DFT results

| formula | space group | case | theory | remark | result | observed |
|---|---|---|---|---|---|---|
| ε-InSe | P-6m2 | at 6 GPa | HSEsol | - | computed band gap Eg 1.32 eV | InSe (P-6m2) at ambient pressure: band gap 1.31 eV (4 K, near-band-edge photoluminescence peak) |
| HfSn2S4Se2 | P-3m1 | - | r2SCAN+D3(BJ) | - | CBM effective mass 0.45 m₀ | - |
| LuTeCl | P4/nmm, No. 129 | - | SevenNet-l3i5 (machine-learned potential) | - | cell volume per atom 24.6 Å^3/atom | - |
| Ru3As2 | P-3m1, No. 164 | - | DFT-r2SCAN | - | E_form -0.13 eV per atom | - |
| Ba2Cd2O2SeTe | P3m1, No. 156 | - | DFT-PBEsol | doubtful | static relative permittivity 12.2 | - |
| HgPbS2 | P-4m2, No. 115 | at 1 GPa | PBE0+SOC | without LO-TO splitting | ω_max(Γ) 266 cm-1 | - |
| ZrAuCu2 | Pmm2 | - | optB88-vdW | - | computed band gap Eg 0.00 eV | - |
| Y2Pt2Au | Immm, No. 71 | - | DFT-PBEsol | - | E_form -1.05 eV per atom | - |